Calculated properties

## FePt (space group Pm-3m)
GGA-PBE results
remark: not the ground state
volume: 14 Å³ per atom
experimental value: FePt (P4/mmm): volume = 13.80 Å³/atom (diffraction)

## Ge2C3 (space group #160)
GFN1-xTB (tight binding) results
remark: doubtful: it relaxed to a cell whose proportions differ from the given one's by over 8%
density of states within about 0.2 eV of the Fermi level: 0.150 states/eV per atom

## Sn2BiTaO6 (space group #123)
MACE-MPA-0 (machine-learned potential) results
formation energy: -1.6 eV per atom

## Hg2ZnCd3SSe5 (space group P3m1)
GGA-PBE results
formation energy: -0.5 eV per atom

## La5N4P (space group #12)
PET-MAD-S 1.6 (machine-learned potential) results
shear modulus (Hill average): 53.96 GPa
Young's modulus (Hill average): 136.2 GPa

## TiV3O8 (space group #8), biaxially strained by -1.2% in the (001) plane
r²SCAN results
volume: 11 Å³ per atom

## Sb4SeTe5 (space group #8)
rev-vdW-DF2 results
volume: 32 Å³ per atom

## Mn6ZnPbC2 (space group #123), with the lattice vectors of Mn6ZnGaC2
WC results
density of states within about 0.2 eV of the Fermi level: 0.737 states/eV per atom
spin polarisation near the Fermi level: -34.28 %
largest spin moment on one atom: 1.343 μB

## Nb2TiO6 (space group #164)
GGA-PBEsol results
largest spin moment on one atom: 0.489 μB

## Ga4Al3As7 (space group R3m)
GGA-PBEsol results
mean electron effective mass: 0.06 electron masses

## SnSi3CGe3 (space group #38)
SCAN results
density of states within about 0.2 eV of the Fermi level: 0.226 states/eV per atom

## NiO (space group R-3m), +1.5% biaxial strain in the (0001) plane
GGA-PBE results
lattice constant a: 3.017 Å
lattice constant c: 7.081 Å
density: 6.666 g/cm³
mean distance to the nearest neighbour: 2.104 Å
shortest distance from O to its first shell of neighbours: 2.104 Å
longest distance from O to its first shell of neighbours: 2.104 Å
experimental value: unstrained NiO (NaCl type, rhombohedrally distorted, R-3m): a = 4.18 Å; unstrained NiO (trigonal, R-3m): density = 6.853 g/cm³ (300 K, X-ray density)

## Cs2GeBrI5 (space group #107)
GGA-PBEsol results
density: 4.913 g/cm³
mean distance to the nearest neighbour: 2.971 Å
lattice constant a: 7.883 Å
lattice constant c: 11.46 Å
mean distance from the Ge site to its 6 nearest neighbours: 2.722 Å

## Zr4AlN3 (space group #194)
GGA-PBEsol results
calculated band gap: 0.0 eV

## Sn3Si5Ge8 (space group Cm), Cm order with 46% unlike pairs
GGA-PBE results
formation energy: 0.1 eV per atom

## MnZnSe2 (space group P3m1), -1.6% biaxial strain in the (11-20) plane
BLYP results
volume: 26 Å³ per atom